| formula | symmetry | system | theory | remark | computed electronic band gap [eV] | measured |
|---|---|---|---|---|---|---|
| zinc blende HgSe | F-43m | (110)-plane biaxial strain: -1% | DFT (r2SCAN) | - | 0.00 | unstrained HgSe (F-43m): band gap = 0.0 eV (zero-gap material) |
| BiPTe2Br2 | Pm | - | B3PW91 | - | 1.30 | - |
| MgTiRuIr | F-43m | (111)-plane biaxial strain: -1% | hybrid DFT (HSE06) | - | 0.00 | - |
| ZnAsS3 | C2/m | (001)-plane biaxial strain: +1% | HSE06+D3 | - | 2.65 | - |
| Mg4Cd2TeSe5 | P1 | - | hybrid DFT (HSE06) | - | 2.66 | - |
| BaRh2Si | R-3m | - | r2SCAN+rVV10 | - | 0.00 | - |
| Sr3InO | Pm-3m | (001)-plane biaxial strain: -2% | HSE03 | - | 0.00 | - |
| As2Te5 | C2/m | - | r2SCAN+SOC | - | 0.00 | - |
| CaZnAl2 | R-3m | - | hybrid DFT (HSE06) | - | 0.00 | - |
| ordered Hg0.5Zn0.5S | R3m | - | hybrid DFT (HSE06) | - | 1.42 | - |
| Ta2Hf2MoP5 | P-6m2 | - | DFT (r2SCAN) | - | 0.00 | - |
| CdSnPAs | I212121 | - | hybrid DFT (HSE06) | - | 0.73 | - |
| CdZnAl4O8 | F-43m | - | hybrid DFT (HSE06) | - | 5.07 | - |
| rhombohedral LaAlO3 | - | +1.2% strain applied along the [1-100] axis | hybrid DFT (HSE06) | - | 5.02 | unstrained LaAlO3 (perovskite, R-3c): band gap = 5.6 eV |
| pyrite-type PbO2 | - | - | revM11 | - | 4.09 | PbO2 (β, P42/mnm): optical gap = 1.7 eV |
| Co4Ga3Ge | P4/mmm | +1% strain applied along the [110] axis | hybrid DFT (HSE06) | - | 0.00 | - |
| MgCd2Se2Te | Cm | - | hybrid DFT (HSE06) | - | 1.83 | - |
| M-YTaO4 | C2/c | +3% strain applied along the [100] axis | DFT-PBEsol | - | 4.15 | unstrained YTaO4 (C2/c): optical gap = 5.0 eV (single crystal, absorption edge from Tauc plots of polarized transmittance) |
| Zr3MoRh2 | P4/mmm | - | DFT-PBEsol | - | 0.00 | - |
| PbC2O4 | C2/c | - | hybrid DFT (HSE06) | - | 4.31 | - |
| CaZn2Ge2 | Fmmm | - | r2SCAN+SOC | - | 0.00 | - |
| PbZn3Se2Te2 | Amm2 | - | DD-RSH-CAM | - | 1.67 | - |
| In5Ga2P5As2 | R3m | (0001)-plane biaxial strain: -0.75% | RS-DDH | - | 0.74 | - |
| TaRhNiMn | I-4m2 | - | hybrid DFT (HSE06) | doubtful: it relaxed to a cell whose proportions differ from the given one's by over 8% | 0.00 | - |